{"formula": "Sr2Nb2O7", "sg": "Cmc21", "xc": "HSE", "cell volume per atom [Å3/atom]": 14, "observed": "volume = 13.58 Å³/atom (diffraction)"}
{"formula": "Bi₂BaO₄", "sg": "C2/m, #12", "xc": "r²SCAN", "ΔHf [eV/atom]": -1.8}
{"formula": "SrZrO3", "sg": "P63/mmc", "xc": "HSE", "calculated VBM–CBM gap [eV]": 4.9}
{"formula": "Ni₅La₂B₄", "sg": "C2/m, #12", "xc": "r2SCAN+rVV10", "net spin moment [Bohr magnetons per atom]": 0.0}
{"formula": "alumotantite (aluminum tantalate)", "xc": "r²SCAN", "elongation of the crystal's equilibrium form": 1.07, "flatness of the crystal's equilibrium form": 1.02, "area fraction of the dominant facet family in the Wulff shape [%]": 28, "average surface energy γ_avg of the Wulff particle [J/m2]": 1.434, "formation energy E_f of 5 nm NPs [eV/atom]": -3.093, "sphericity of the equilibrium crystal shape": 0.93}
{"formula": "HgZn3O4", "sg": "Pmn21", "xc": "r2SCANh", "ΔHf [eV/atom]": -1.3}
{"formula": "ScBi₃O₆", "sg": "R3̄, #148", "xc": "HSE", "ΔHf [eV/atom]": -1.7}
{"formula": "SrSnP₂O₈", "sg": "C2/c, #15", "xc": "the study of doping limits (r2SCAN, against HSE06's band edges)", "n-type doping limit below the CBM [eV]": 0.93}